DFT results

Within PBE, Al5Ni (space group P4/mmm, #123) (remark: without LO-TO splitting) is found to have an ω_max(Γ) of 305 cm-1. Ti2SrBaO6 (space group P4/mmm, #123) (-0.75% uniaxial strain parallel to [001]) was studied in rigid-ion Morse (force field) (remark: without LO-TO splitting), where its ω_max(Γ) equals 698 cm-1. Within PBEsol, NiO (space group P42/mmc, #131) (+1% uniaxial strain parallel to [100]) (remark: without LO-TO splitting) is found to have an ω_max(Γ) of 674 cm-1. In experiments on unstrained NiO (R-3m), the highest zone-centre phonon is 398.6 cm⁻¹ (295 K, infrared reflectivity). Within PET-OMAD-S (machine-learned potential), TiZrN2 (space group P-6m2, #187) (+1.5% (0001) biaxial strain) (remark: without LO-TO splitting) is found to have an ω_max(Γ) of 667 cm-1. Within SevenNet-0 (machine-learned potential), AlGaInP3 (space group Imm2, #44) (remark: without LO-TO splitting) is found to have an ω_max(Γ) of 391 cm-1. Within MACE-MPA-0 (machine-learned potential), Zn2STe (space group R3m, #160) (+2.25% uniaxial strain parallel to [0001]) (remark: without LO-TO splitting) is found to have an ω_max(Γ) of 247 cm-1. Al5Co3 (space group Im-3m) was studied in PBEsol (remark: without LO-TO splitting), where its ω_max(Γ) equals 504 cm-1. Co3Ti3Ge2Si (space group P-6, #174) was studied in PET-OMat-S (machine-learned potential) (remark: without LO-TO splitting), where its ω_max(Γ) equals 405 cm-1. Mn2PI (space group Cm, #8) was studied in SevenNet-0 (machine-learned potential) (remark: doubtful: it relaxed to a cell whose proportions differ from the given one's by over 8%; without LO-TO splitting), where its ω_max(Γ) equals 306 cm-1. Sn3N4 (space group P31c, #159) was studied in PBE (remark: without LO-TO splitting), where its ω_max(Γ) equals 728 cm-1. Within PET-OMat-S (machine-learned potential), Co4WMo (space group P-6m2, #187) (remark: without LO-TO splitting) is found to have an ω_max(Γ) of 392 cm-1. Within MACE-MPA-0 (machine-learned potential), AlTa3C4 (space group Cmmm, #65) (remark: without LO-TO splitting) is found to have an ω_max(Γ) of 699 cm-1. HfSSe (space group P3m1, #156) (-3% (0001) biaxial strain) was studied in LDA (remark: without LO-TO splitting), where its ω_max(Γ) equals 322 cm-1. Within PBE, alpha-CsPbI3 (space group Pm-3m) (at 4 GPa) (remark: without LO-TO splitting) is found to have an ω_max(Γ) of 128 cm-1. t-HfO2 was studied in SevenNet-l3i5 (machine-learned potential) (remark: without LO-TO splitting), where its ω_max(Γ) equals 671 cm-1. In the lab, HfO2 (P21/c) shows a highest zone-centre phonon of 773 cm⁻¹ (Raman scattering). MoW2N3 (space group P-6m2, #187) (-2% (0001) biaxial strain) was studied in PET-MAD-S 1.6 (machine-learned potential) (remark: without LO-TO splitting), where its ω_max(Γ) equals 513 cm-1. InBP2 (space group P-4m2, #115) (+3% (001) biaxial strain) was studied in PBE (remark: without LO-TO splitting), where its ω_max(Γ) equals 610 cm-1. Within PBEsol, ZnMg2O3 (space group P-3m1, #164) (-2.4% (0001) biaxial strain) (remark: without LO-TO splitting) is found to have an ω_max(Γ) of 642 cm-1. Within PBE+D3(BJ), Ga2In2SSe3 (space group P3m1, #156) (-1% (0001) biaxial strain) (remark: without LO-TO splitting) is found to have an ω_max(Γ) of 298 cm-1. Pd2PtFe (space group Fm-3m, #225) was studied in MACE-MPA-0 (machine-learned potential) (remark: without LO-TO splitting), where its ω_max(Γ) equals 166 cm-1. Within r2SCAN, rock-salt LaSb (space group Fm-3m) (+1.5% biaxial strain in the (001) plane) (remark: without LO-TO splitting) is found to have an ω_max(Γ) of 123 cm-1. Within RPBE, ZnMgO2 (space group P3m1, #156) (remark: without LO-TO splitting) is found to have an ω_max(Γ) of 510 cm-1. InScN2 (space group R-3m, #166) (+1.5% (0001) biaxial strain) was studied in PET-OMat-S+D3(BJ) (machine-learned potential) (remark: without LO-TO splitting), where its ω_max(Γ) equals 551 cm-1. Within PBE+U, Hf2CaSrO6 (space group Cmmm, #65) (remark: without LO-TO splitting) is found to have an ω_max(Γ) of 756 cm-1. Within r2SCAN, zinc-blende ZnS (remark: without LO-TO splitting) is found to have an ω_max(Γ) of 276 cm-1. Experiment gives ZnS (F-43m) a highest zone-centre phonon of 277.5 cm⁻¹ (16 K, Raman scattering). FeBi2ScO6 (space group R3, #146) was studied in SevenNet-l3i5 (machine-learned potential) (remark: without LO-TO splitting), where its ω_max(Γ) equals 613 cm-1. Within PBEsol, LiAsSe2 (space group C2/m) (started as C2/m) (remark: without LO-TO splitting) is found to have an ω_max(Γ) of 263 cm-1. PbMgSeTe (space group R3m) (on the lattice of PbCdSeTe) was studied in r2SCAN (remark: without LO-TO splitting), where its ω_max(Γ) equals 190 cm-1. Within MACE-MPA-0 (machine-learned potential), CoTe (space group P63/mmc, #194) (-1.5% (0001) biaxial strain) (remark: without LO-TO splitting) is found to have an ω_max(Γ) of 232 cm-1. B2 HgLi (-1.5% uniaxial strain parallel to [110]) was studied in PET-OMat-S (machine-learned potential) (remark: without LO-TO splitting), where its ω_max(Γ) equals 258 cm-1. Within PBE, WGe2 (space group I4/mmm, #139) (remark: without LO-TO splitting) is found to have an ω_max(Γ) of 261 cm-1. Within PBEsol, vacancy-ordered double perovskite SnCs2Cl6 (space group Fm-3m, #225) (remark: without LO-TO splitting) is found to have an ω_max(Γ) of 282 cm-1. Measurements on SnCs2Cl6 (Fm-3m) find a highest zone-centre phonon of 308 cm⁻¹ (vacancy-ordered double perovskite, powder, Raman spectroscopy).